Task: estimate the WC result for In2ScYN4 (R-3m).
Answer: calculated smallest direct gap 1.781 eV

Q: What does hybrid DFT (HSE06) give for Pd4NiCoFe2P4 (I-42m) ([100], [001] shear strain component = +4.5%)?
A: The density of electronic states g(E) within roughly 0.4 eV on either side of the Fermi level is 0.224 states/eV per atom, the total energy per atom referenced to zero strain is 4.374 meV per atom and the shearing stress is 2.595 GPa.

Task: estimate the HISS+SOC result for Al2CdSeTe3 (P1) (same cell size and shape as ZnAl2SeTe3).
Answer: calculated smallest direct gap 2.802 eV

Task: estimate the HSE03 result for V3Se (Pm-3n).
Answer: frequency of the lowest Γ-point optical mode (negative values denote imaginary frequencies) 156.4 1/cm

Q: What does DFT (r2SCAN) give for B2PAs (P-4m2) (pressure: 8 GPa)?
A: The unit cell dimension a is 3.242 Å, the c lattice constant is 4.589 Å, the density ρ is 4.390 g cm⁻³, the mean nearest-neighbor separation is 1.970 Å, the shortest B–neighbor distance in the first coordination shell is 1.953 Å and the maximum distance from B to its first-shell neighbors is 2.020 Å.

Task: estimate the rMGGAC result for Au3Na2KSb2 (R-3m).
Answer: electron effective mass m* 0.17 m_e

Task: estimate the DFT (r2SCAN) result for Cu4Sn (I4/m) (-0.8% biaxial strain in the (001) plane).
Answer: frequency of the lowest Γ-point optical mode (negative values denote imaginary frequencies) 105.6 1/cm

Task: estimate the hybrid DFT (HSE06) result for AlGa2PSb2 (P3m1) ((10-10) biaxial strain, ε = +2%).
Answer: total energy per atom referenced to zero strain 8.251 meV per atom and ⟨σ∥⟩ (tension positive) 2.461 GPa

Q: What does HSE06+D3 give for B2BrI5 (Pm) (at 6 GPa)?
A: The frequency of the lowest Γ-point optical mode (negative values denote imaginary frequencies) is 48.82 1/cm.

Task: estimate the PET-OMat-S (machine-learned potential) result for SnGeSi4 (I-4m2).
Answer: mean atomic volume 23.2 Å³/atom

Q: What does AM05 give for ZrSi2C3 (Imm2) (+3% uniaxial strain along [010])?
A: The total energy per atom referenced to zero strain is 5.907 meV per atom and the σ_uniaxial (tensile > 0) is 5.287 GPa.

Q: What does hybrid DFT (HSE06) give for Zn2Pd4Mg3 (P-3m1) (remark: doubtful: it includes the strain energy of another functional's geometry)?
A: The E_form is -0.72 eV per atom.

Q: What does MACE-MPA-0 (machine-learned potential) give for Pb2SnCGe2 (I-4m2) ([001], [110] shear strain component = +5.4%)?
A: The total energy per atom referenced to zero strain is 6.344 meV per atom and the shearing stress is 1.433 GPa.

Q: What does PBEsol+SOC give for In2PdHf (P4/mmm)?
A: The density of electronic states g(E) within roughly 0.2 eV on either side of the Fermi level is 0.388 states/eV per atom and the ⟨vF⟩ is 6.032 10⁵ m/s.

Q: What does DFT (r2SCAN) give for HfPtCu2 (P4/mmm)?
A: The density of electronic states g(E) within roughly 0.2 eV on either side of the Fermi level is 0.846 states/eV per atom and the ⟨vF⟩ is 3.443 10⁵ m/s.

Task: estimate the DFT (r2SCAN) result for ordered In0.75Ga0.25P0.75Sb0.25 (Pmm2).
Answer: E_form -0.31 eV per atom

Q: What does DFT (LDA) give for ordered In0.75Ga0.25P0.25Sb0.75 (Amm2)?
A: The mean atomic volume is 30.0 Å³/atom.

Task: estimate the rSCAN result for PbO2 (P42/mnm) (on the lattice of SnO2).
Answer: calculated band gap 0.63 eV
In experiments on unstrained PbO2 (β, P42/mnm), the optical gap is 1.7 eV.

Task: estimate the DFT (LDA) result for Pd2InTlF6 (Fm-3m) (remark: doubtful: it includes the strain energy of another functional's geometry).
Answer: E_form -1.45 eV per atom

Q: What does DFT (r2SCAN) give for VNb3C2Si2 (Pm)?
A: The mean atomic volume is 13.4 Å³/atom.

Q: What does WC give for BiAgF4 (I41/amd)?
A: The calculated smallest direct gap is 3.063 eV.

Q: What does HSE12s give for ordered Ba2AsCl0.5Br0.5 (P2/m) (remark: doubtful)?
A: The harmonic mean of the directional hole effective masses is 1.345 m_e.

Task: estimate the DFT (r2SCAN) result for cubic double perovskite TaScBa2O6.
Answer: calculated smallest direct gap 3.612 eV
In experiments on TaScBa2O6 (Fm-3m), the band gap is 4.66 eV (powder, diffuse reflectance).

Q: What does DFT (PBEsol) give for La2PtGa3 (Imm2)?
A: The compression modulus is 83 GPa.